DFT results

compound & symmetry & system & theory & remark & result & observed \\
\hline
CaAuO2 (calcium gold oxide) & C2/m, no. 12 & - & r2SCAN meta-GGA & - & ⟨d⟩ from the Ca site to its 6 NNs 2.461 Å & - \\
PdCoO2 delafossite & - & - & r2SCAN meta-GGA & doubtful: two programs disagree under PBEsol & intraband plasma energy for polarisation parallel to the c axis 0.263 eV; out-of-plane (c-axis) ρλ product 4728 10⁻¹⁶ Ω m² & plasma energy 0.285 eV (single crystal, along c, 295 K, polarized reflectance) \\
SbPO4 & Cmcm & - & DFT (PBEsol) & - & ΔHf -1.9 eV atom⁻¹ & - \\
SrGaB2S3O3 & P1, no. 1 & - & r2SCAN meta-GGA & - & average distance between each S atom and its closest neighbour 1.878 Å & - \\
Sc-Rh-Zn-Cd compound ScRhZn3Cd & R3m, no. 160 & - & HSE12 & - & theoretical Eg 0.4 eV & - \\
AgBC4PN3 & R3m, no. 160 & - & r2SCAN meta-GGA & - & D_calc 1.954 g/cm³; average nearest-neighbor distance ⟨dNN⟩ 1.380 Å; lattice parameter a 8.038 Å; lattice parameter c 10.92 Å; average distance between each N atom and its closest neighbour 1.151 Å; average distance between each P atom and its closest neighbour 1.539 Å & - \\
CsRbPdF4 (cesium rubidium palladium fluoride) & Pmmm, no. 47 & - & N12 & without LO-TO splitting & maximum zone-center phonon frequency (no LO-TO splitting) 512 cm⁻¹ & - \\
Sn3S4Se2 & C2/m, no. 12 & -4.5% axial strain in the [010] direction & r2SCAN+D3(BJ) & - & lowest q = 0 optical phonon frequency ν_opt (minus sign if imaginary) 52.16 cm⁻¹ & - \\
As4S5 (tetraarsenic pentasulfide) & P21/m, no. 11 & under 4 GPa pressure & r2SCAN+D3(BJ) & - & lowest q = 0 optical phonon frequency ν_opt (minus sign if imaginary) 38.89 cm⁻¹ & - \\
Fe3Ni4Ge (iron nickel germanide) & P4/mmm, no. 123 & under 8 GPa pressure & vdW-DF2 & - & mean density of states in a window of roughly ±0.2 eV centred on EF 0.723 states/eV per atom; spin polarisation in the vicinity of the Fermi level -50.19 %; maximum spin magnetic moment on a single atom 2.619 μB & - \\
Cd2SnHgS2Te2 & Cm, no. 8 & - & PET-OMat-S (machine-learned potential) & - & Debye temperature ΘD from the average sound velocity 112.8 K & - \\
Ca3Lu4O9 (calcium lutetium oxide) & R32, no. 155 & - & HISS+SOC & - & theoretical smallest valence-to-conduction band gap at the same k-point 5.860 eV & - \\
BI3 & P63/m & at 2 GPa & HSE06+D3 & without LO-TO splitting & maximum zone-center phonon frequency (no LO-TO splitting) 717 cm⁻¹ & - \\
W2GaC (tungsten gallium carbide) & P63/mmc, no. 194 & under 1.5 GPa pressure & HSE12 & - & mean density of states in a window of roughly ±0.2 eV centred on EF 0.384 states/eV per atom & - \\
W-Co-Pt compound W2CoPt & Pmm2, no. 25 & - & HSE06 hybrid DFT & - & ΔHf 0.1 eV atom⁻¹ & - \\
Ga5N3As2 & R3m & at 2.5 GPa & r2SCAN meta-GGA & - & lattice parameter a 3.471 Å; lattice parameter c 43.52 Å; D_calc 5.929 g/cm³; average nearest-neighbor distance ⟨dNN⟩ 2.058 Å; shortest Ga–neighbor distance in the first coordination shell 1.922 Å; longest Ga–X distance (X = first-shell neighbor) 2.367 Å & - \\
ordered Ga0.25Al0.75N & C2/m, no. 12 & ε_biax = -1.5% in the (001) plane & r2SCAN meta-GGA & - & longest Ga–X distance (X = first-shell neighbor) 2.090 Å; (001) out-of-plane strain 0.933 % & - \\
Na3AsSe4 & I-42m, no. 121 & in the unit cell of Na3SbSe4 & DFT (PBEsol) & without LO-TO splitting & maximum zone-center phonon frequency (no LO-TO splitting) 276 cm⁻¹ & - \\
Ag4TiGeS6 & P1, no. 1 & - & r2SCAN+SOC & - & volume 22 Å^3/atom & - \\
NaLuPo2 & R-3m & +0.8% uniaxial strain along [11-20] & r2SCAN meta-GGA & without LO-TO splitting & maximum zone-center phonon frequency (no LO-TO splitting) 147 cm⁻¹ & - \\
HfZrTa2Se8 & C2/m & - & r2SCAN+D3(BJ) & - & average bond length from Hf to its 6 closest atoms 2.641 Å; average bond length from Zr to its 6 closest atoms 2.659 Å & - \\
La2PdZnAs2O2 & P-4m2, no. 115 & -0.8% axial strain in the [100] direction & MACE-MPA-0 (machine-learned potential) & - & strain energy per atom 0.378 meV/atom; applied uniaxial stress (σ > 0 for tension) -0.809 GPa & - \\
MgSc3O & Pmmm & - & r2SCAN meta-GGA & - & volume 19 Å^3/atom & - \\
ordered Sn0.25Si0.75 & Pmma, no. 51 & - & GFN1-xTB (tight binding) & - & volume 24 Å^3/atom & - \\
Hf-Ni compound HfNi3 & Pm-3m, no. 221 & in the unit cell of HfIr3 & SOGGA & - & lowest q = 0 optical phonon frequency ν_opt (minus sign if imaginary) 105.8 cm⁻¹ & - \\
Sr-Al-Sn compound SrAlSn3 & I4mm, no. 107 & - & r2SCAN meta-GGA & - & ΔHf -0.3 eV atom⁻¹ & - \\
Cr-Rh compound CrRh3 & Pm-3m, no. 221 & - & SevenNet-l3i5 (machine-learned potential) & - & volume 14 Å^3/atom & - \\
Rb2Be2Br5Cl & Cm, no. 8 & - & r2SCAN meta-GGA & - & D_calc 3.322 g/cm³; average nearest-neighbor distance ⟨dNN⟩ 2.409 Å; lattice parameter a 14.03 Å; cell length b 7.379 Å; lattice parameter c 6.025 Å; conventional unit-cell parameter β 91.08 degrees & - \\
CdSn2ZnO4 (cadmium tin zinc oxide) & Pm, no. 6 & - & optB88-vdW & - & ΔHf -1.4 eV atom⁻¹ & - \\
Ti3TaNb2W3Al3 & Imm2, no. 44 & ε_biax = +2% in the (001) plane & r2SCAN meta-GGA & - & theoretical Eg 0.0 eV & - \\
SrRuCdH6 (strontium ruthenium cadmium hydride) & R3m, no. 160 & - & AM05 & - & volume 11 Å^3/atom & - \\
CuHg2AlS4 (copper mercury aluminum sulfide) & I-42m, no. 121 & - & DFT (PBEsol) & - & volume 21 Å^3/atom & - \\